* orthorhombic Ge4Ta2TiZr3 in No. 38: DFT (r2SCAN) lattice constant a 3.714 Å, lattice constant b 9.849 Å, lattice constant c 9.746 Å, density 9.074 g/cm³, mean distance to the nearest neighbour 2.631 Å
* CdHg3Zn4Se8 in P3m1: DFT (r2SCAN) lattice constant a 4.167 Å, lattice constant c 27.58 Å, density 6.436 g/cm³, mean distance to the nearest neighbour 2.524 Å, shortest distance from Hg to its first shell of neighbours 2.631 Å, longest distance from Hg to its first shell of neighbours 2.646 Å
* trigonal Al3GaN2P2 in No. 156: DFT (r2SCAN) lattice constant a 3.501 Å, lattice constant c 11.54 Å, density 3.264 g/cm³, mean distance to the nearest neighbour 2.062 Å
* alpha-CF4 in C2/c: HSE06+D3 lattice constant a 8.515 Å, lattice constant b 4.311 Å, lattice constant c 8.393 Å, density 2.178 g/cm³, mean distance to the nearest neighbour 1.326 Å, β of the conventional cell 119.4 °; vs measured: a = 8.435, b = 4.32, c = 8.48 Å (diffraction, on the paper's own axes)
* rhombohedral ordered Cd0.75Zn0.25Se in No. 160: hybrid DFT (HSE06) lattice constant a 4.260 Å, lattice constant c 41.99 Å, density 5.423 g/cm³, mean distance to the nearest neighbour 2.585 Å
* hexagonal zinc selenide (ZnSe) in No. 186: DFT (PBEsol) lattice constant a 3.982 Å, lattice constant c 32.55 Å, density 5.362 g/cm³, mean distance to the nearest neighbour 2.439 Å, shortest distance from Se to its first shell of neighbours 2.438 Å, longest distance from Se to its first shell of neighbours 2.445 Å; vs measured: ZnSe (sphalerite, F-43m): density = 5.264 g/cm³
* tetragonal O6Pb2ReZn in No. 87: DFT (r2SCAN) lattice constant a 5.561 Å, lattice constant c 8.218 Å, density 9.957 g/cm³, mean distance to the nearest neighbour 2.079 Å
* cubic Co4Fe4Ga4NbTa3 in No. 215, +3% (111) biaxial strain: DFT (PBEsol) lattice constant a 5.940 Å, density 10.90 g/cm³, mean distance to the nearest neighbour 2.481 Å, shortest distance from Ga to its first shell of neighbours 2.474 Å, longest distance from Ga to its first shell of neighbours 2.608 Å, strain normal to the (111) plane -1.994 %
* monoclinic cobalt diselenide (CoSe2) in No. 12, at a pressure of 6 GPa: DFT (r2SCAN) lattice constant a 17.61 Å, lattice constant b 3.490 Å, lattice constant c 4.758 Å, density 7.388 g/cm³, mean distance to the nearest neighbour 2.315 Å, shortest distance from Se to its first shell of neighbours 2.295 Å; vs measured: CoSe2 (trogtalite, Pa-3) at ambient pressure: density = 7.12 g/cm³ (calculated from X-ray cell)
* monoclinic La2LiO6Ta in No. 14, at a pressure of 6 GPa: hybrid DFT (HSE06) lattice constant a 5.544 Å, lattice constant b 5.652 Å, lattice constant c 9.579 Å, density 7.594 g/cm³, mean distance to the nearest neighbour 2.060 Å, shortest distance from Ta to its first shell of neighbours 1.966 Å; vs measured: La2LiO6Ta (P21/c): a = 5.621, b = 5.776 Å (powder X-ray diffraction, on the paper's own axes)
* Ti3CrB4 in R-3m: DFT (r2SCAN) lattice constant a 3.129 Å, lattice constant c 30.61 Å, density 4.585 g/cm³, mean distance to the nearest neighbour 2.192 Å
* monoclinic Cd2CsNa2O4Rb in No. 5: DFT (r2SCAN) lattice constant a 7.264 Å, lattice constant b 10.29 Å, lattice constant c 6.129 Å, density 4.945 g/cm³, mean distance to the nearest neighbour 2.408 Å, β of the conventional cell 125.8 °
* rhombohedral Co7CuNb3Ti in No. 160: DFT (PBEsol) lattice constant a 4.712 Å, lattice constant c 22.83 Å, density 9.108 g/cm³, mean distance to the nearest neighbour 2.447 Å
* FeB-type zirconium monogermanide, -0.75% (001) biaxial strain: DFT (r2SCAN) lattice constant a 7.047 Å, lattice constant b 3.885 Å, lattice constant c 5.433 Å, density 7.318 g/cm³, mean distance to the nearest neighbour 2.691 Å, shortest distance from Ge to its first shell of neighbours 2.634 Å
* rhombohedral AsCa2Ni3 in No. 166: DFT (r2SCAN) lattice constant a 5.189 Å, lattice constant c 12.24 Å, density 5.779 g/cm³, mean distance to the nearest neighbour 2.678 Å, shortest distance from As to its first shell of neighbours 2.531 Å, longest distance from As to its first shell of neighbours 2.531 Å
* monoclinic Mo4SSe6Te in No. 8: r2SCAN+D3(BJ) lattice constant a 26.90 Å, lattice constant b 3.314 Å, lattice constant c 5.732 Å, density 6.763 g/cm³, mean distance to the nearest neighbour 2.511 Å, β of the conventional cell 102.2 °